1. MgPb2(11-20) surface [P-6m2], 6.9 Å film: DFT-LDA density of states N(E) averaged over approximately EF ± 0.2 eV 0.423 states/eV per atom
2. BP [Fmm2], sheet, 5 layers: DFT-LDA calculated energy gap 0.5 eV [experiment: bulk BP (F-43m): band gap = 2.0 eV (298 K)]
3. GeSiTi(001) surface [P2/c], 12.0 Å film: DFT (PBEsol) vacuum work function 4.8 eV
4. phenacite-type germanium(IV) nitride(0001) surface, 6.2 Å film: DFT (PBEsol) IP 6.1 eV
5. O4TiV(010) surface [Cmmm], 9.9 Å film: MACE-MPA-0 (machine-learned potential) surface energy per unit area 0.4 J/m2
6. Na2Te [Fm-3m], neutral Na vacancy, 24-atom cell, Te-rich: PBE+D3(BJ) (remark: doubtful: it includes the strain energy of another functional's geometry) E_form 1.4 eV
7. ordered Cd0.5Hg0.5S [P3m1]: MACE-MPA-0 (machine-learned potential) formation enthalpy -0.4 eV/atom
8. Al2Ni [I4/mmm], Zn incorporated on the Al sublattice, 1 in 18: rev-vdW-DF2 density of states N(E) averaged over approximately EF ± 0.4 eV 0.260 states/eV per atom
9. tantalum(V) oxide (Ta2O5) [Cmmm], N incorporated on the O sublattice (site 1 of 3), 1 in 20: DFT (PBE) calculated largest eigenvalue gap in the neighborhood of the Fermi level 0.944 eV, calculated ε(lowest unoccupied) − ε(highest occupied) 0.677 eV [experiment: undoped Ta2O5 (phase not stated): band gap = 3.9 eV]
10. NbS8Sn3 [P-3m1], nanosheet, 1 layer: PET-MAD-S 1.6 (machine-learned potential) (remark: doubtful: it includes the strain energy of another functional's geometry) formation enthalpy -0.6 eV/atom
11. BaSrTiSnO6 [F-43m]: PBE+U (remark: doubtful: the cell and its end members may not have kept one structure) mixing energy relative to Ba2TiSnO6 and Sr2TiSnO6 in the Fm-3m structure 5.141 meV per atom
12. HfOTe [P3m1]: optB88-vdW density of states N(E) averaged over approximately EF ± 0.2 eV 0.287 states/eV per atom, mean Fermi speed 3.270 10⁵ m/s
13. Cd2S3Zn [Cmc2_1], neutral Cd vacancy (site 2 of 2), 24-atom cell, from the pure elements: PET-OMat-S (machine-learned potential) E_form 3.9 eV
14. dicopper antimonide (Cu2Sb), slab cut parallel to the (001) plane, about 12 Å thick: DFT (r2SCAN) density of states N(E) averaged over approximately EF ± 0.2 eV 0.353 states/eV per atom
15. wurtzite indium(III) nitride(10-10) surface, 12.4 Å film: DFT (PBEsol) calculated energy gap 0.3 eV [experiment: bulk InN (P63mc): band gap = 0.67 eV (direct)]
16. AsLiMn [P4/nmm], neutral interstitial C atom, 24-atom cell, from the pure elements: DFT (PBE) (remark: doubtful: it includes the strain energy of another functional's geometry) E_form 2.0 eV
17. matlockite-type BaFI, neutral I self-interstitial, 24-atom cell, from the pure elements: SevenNet-0 (machine-learned potential) (remark: doubtful: it relaxed to a cell whose proportions differ from the given one's by over 8%) E_form 1.4 eV
18. KO3Pd2 [R-3m], Ba incorporated on the K sublattice, 1 in 8: DFT (r2SCAN) total spin magnetic moment of the cell 1 μ_B, maximum site-projected spin moment 0.502 μ_B
19. C2Hf5N3 [R-3m]: DFT (PBE) C33 472.9 GPa, C44 197.0 GPa, VRH Poisson's ratio 0.208, isotropic aggregate VP 6.169 km/s, transverse acoustic velocity vT in polycrystalline form 3.745 km/s, Debye characteristic temperature from elastic data 537.6 K
20. CuPt-ordered AlGaAs2 [R3m], (11-20) surface, 10.2 Å film: WC (remark: doubtful: it includes the strain energy of another functional's geometry) surface energy per unit area 0.8 J/m2
21. AlRu, slab cut parallel to the (110) plane, about 8 Å thick, with Zr for the outermost Al: DFT (PBEsol) calculated energy gap 0.0 eV
22. ordered Sc0.5In0.5N [P-1], neutral Sc vacancy (site 2 of 2), 24-atom cell: DFT (r2SCAN) avg. 1NN radial relaxation around the defect (+ outward, − inward) 0.160 Å, max. displacement of host atoms 0.165 Å
23. Ge4Pb3Si4Sn [P1]: PET-MAD-S 1.6 (machine-learned potential) transverse acoustic velocity vT in polycrystalline form 2.034 km/s, Debye characteristic temperature from elastic data 226.7 K
24. BCa3N3 [P4/mmm]: PBE+D4 calculated largest eigenvalue gap in the neighborhood of the Fermi level 0.605 eV, calculated ε(lowest unoccupied) − ε(highest occupied) 0.605 eV
25. Nb2W [P-3m1], under +1% of biaxial strain in the (0001) plane ({111} on the underlying cubic axes): DFT (r2SCAN) density of states N(E) averaged over approximately EF ± 0.4 eV 0.899 states/eV per atom
26. Al2NP(11-20) surface [P3m1], 7.0 Å film: DFT (PBEsol) IP 5.3 eV
27. ordered Si0.5Ge0.5 [P-3m1], P incorporated on the Ge sublattice (site 2 of 3), 1 in 24: DFT (PBE) (remark: doubtful: the moment doesn't fit the electron count, so bands are partly filled on this k-mesh) calculated ε(lowest unoccupied) − ε(highest occupied) 0.000 eV
28. HfO6PbSr2 [Fm-3m]: MACE-MPA-0 (machine-learned potential) compression modulus 144 GPa
29. beta-magnesium dichloride: PBE+D3(BJ) Voigt–Reuss–Hill shear modulus 12.49 GPa, Young's modulus E in the Hill approximation 31.42 GPa, C11 72.12 GPa, C12 18.49 GPa, C13 6.74 GPa, C33 21.93 GPa
30. Al2GaN3 [Cm], Pb incorporated on the Al sublattice (site 4 of 4), 1 in 12: PBEsol+D3 (remark: doubtful: it includes the strain energy of another functional's geometry) substitution energy E_sub 6.5 eV
31. B2 AgLi: DFT (PBEsol) density of states N(E) averaged over approximately EF ± 0.2 eV 0.295 states/eV per atom, mean Fermi speed 10.11 10⁵ m/s
32. perovskite barium tin oxide: DFT (PBEsol) volume per atom 14 Å³ per atom [experiment: volume = 13.87 Å³/atom (diffraction)]